{"formula": "Cu4AlInS6", "sg": "Cm", "xc": "r2SCAN", "volume [Å³ per atom]": 19.0}
{"formula": "MgZr4N5", "sg": "Immm", "case": "+3% biaxial strain in the (001) plane", "xc": "r2SCAN", "volume [Å³ per atom]": 12.3}
{"formula": "hexagonal CrS", "sg": "P63/mmc", "xc": "MACE-MPA-0 (machine-learned potential)", "remark": "doubtful: it relaxed to a cell whose proportions differ from the given one's by over 8%", "volume [Å³ per atom]": 14.3, "experimental value": "volume = 14.81 Å³/atom (diffraction)"}
{"formula": "Co2FeSi", "sg": "Fm-3m", "xc": "BEEF-vdW", "volume [Å³ per atom]": 11.2}
{"formula": "cubic RuPtP", "sg": "F-43m", "case": "-0.5% biaxial strain parallel to (110)", "xc": "r2SCAN", "volume [Å³ per atom]": 14.4}
{"formula": "rhombohedral Mg2SnHg2Te5", "sg": "R3m", "xc": "PBEsol", "volume [Å³ per atom]": 27.5}
{"formula": "tetragonal YPt2Ni", "sg": "P4/mmm", "xc": "PET-OMat-S (machine-learned potential)", "volume [Å³ per atom]": 16.6}
{"formula": "trigonal ordered Sc0.5In0.5N", "sg": "P3m1", "case": "uniaxial strain ε = -2.4% along [0001]", "xc": "PBEsol", "volume [Å³ per atom]": 14.4}
{"formula": "cubic AuSn", "sg": "Pm-3m", "xc": "r2SCAN", "volume [Å³ per atom]": 21.8, "experimental value": "AuSn (P63/mmc): volume = 22.35 Å³/atom (diffraction)"}
{"formula": "Ba2HfNbO6", "sg": "Fm-3m", "case": "+3% biaxial strain in the (111) plane", "xc": "PBEsol", "volume [Å³ per atom]": 14.4}
{"formula": "CaV3O8", "sg": "P21/m", "xc": "PBEsol", "volume [Å³ per atom]": 12.3}
{"formula": "CaYZn2Ga2", "sg": "P-3m1", "case": "+2% biaxial strain in the (0001) plane", "xc": "PET-MAD-S 1.6 (machine-learned potential)", "volume [Å³ per atom]": 21.4}
{"formula": "rhombohedral Ta7Rh6", "sg": "R-3m", "xc": "r2SCAN", "volume [Å³ per atom]": 16.1}
{"formula": "Zn5SeTe4", "sg": "I-4m2", "xc": "r2SCAN", "volume [Å³ per atom]": 27.3}
{"formula": "orthorhombic PbZn2O3", "sg": "Immm", "case": "at 10 GPa", "xc": "r²SCAN+D3(BJ)", "volume [Å³ per atom]": 11.6}
{"formula": "tetragonal ReFeAl", "sg": "I4mm", "xc": "SevenNet-l3i5 (machine-learned potential)", "remark": "doubtful: it relaxed to a cell whose proportions differ from the given one's by over 8%", "volume [Å³ per atom]": 12.8}